Simulation summary

Crystal  Space group  Case  Functional  Result  experimental value
Ca₂MgSi₂O₇ (dicalcium magnesium disilicate)  P4̄2₁m, #113  -  r2SCAN  bulk modulus B 97 GPa  bulk modulus 93.5 GPa (powder, synchrotron X-ray diffraction)
Mg3SbN  Pm-3m  -  r²SCANh  calculated smallest valence-to-conduction band separation at the same k-point 1.77 eV; calculated E_gap with SO coupling 1.53 eV; crystal density 4.25 g/cm³; energy above the convex hull of competing phases -39 meV atom⁻¹  Mg3SbN (Pm-3m): smallest direct gap 1.3 eV (film, 295 K, optical absorption onset)
Ca₄Ag₃Zn  Pmm2, #25  neutral missing Zn atom  r2SCAN  change in net spin moment caused by a single vacancy 0.00 μB  -
RbCuZrTe₃  Cmcm, #63  -  HSE06  calculated smallest valence-to-conduction band separation at the same k-point 0.19 eV; calculated E_gap with SO coupling 0.00 eV  -